In7N3As3Sb (space group Imm2) (-2.4% uniaxial strain along [001]) was studied in DFT-r2SCAN, where its volume per atom equals 22.8 Å3/atom.

Sc₄SbGaN₂ (space group P6̄m2) was studied in MS-PBEl, where its volume per atom equals 16.6 Å3/atom.

In₂GaBSb₂As₂ (space group Pmm2) was studied in DFT-HSE06, where its volume per atom equals 25.7 Å3/atom.

Within CHGNet 0.3.0 (machine-learned potential), ordered Mg₀.₅Zn₀.₅Te (space group Pmc2₁) (-1.2% (100) biaxial strain) is found to have a volume per atom of 31.6 Å3/atom.

Within GFN1-xTB (tight binding), corundum-type gallium oxide (+4.5% axial strain in the [11̄00] direction) is found to have a volume per atom of 10.6 Å3/atom. In the lab, unstrained Ga2O3 (C2/m) shows a volume of 10.44 Å³/atom (273 K, diffraction).

Within PET-OMat-S (machine-learned potential), lanthanum ferrite (space group Imma) is found to have a volume per atom of 12.5 Å3/atom. In experiments on LaFeO3 (Pnma), the volume is 12.10 Å³/atom (50 K, diffraction).

SiO2 (space group Pnma) was studied in MS-B86bl, where its volume per atom equals 8.6 Å3/atom. Experimentally, SiO2 (P3121) has a volume of 12.58 Å³/atom (diffraction).

YScZn2 (space group Fm-3m) was studied in DFT-HSE06, where its volume per atom equals 21.0 Å3/atom.

Co2Al2Si (space group P-3m1) (-1% uniaxial strain along [0001]) was studied in MACE-MPA-0 (machine-learned potential), where its volume per atom equals 12.9 Å3/atom.

Within DFT-PBEsol, Ba2PdSe (space group R-3m) is found to have a volume per atom of 33.9 Å3/atom.

Co₂NiGe₂ (space group R3m) was studied in MACE-MPA-0 (machine-learned potential), where its volume per atom equals 12.0 Å3/atom.

WC-type NbN (space group P-6m2) (-3% uniaxial strain along [11-20]) was studied in vdW-DF3-opt2, where its volume per atom equals 10.6 Å3/atom. In the lab, unstrained NbN (P-6m2) shows a volume of 10.44 Å³/atom (diffraction).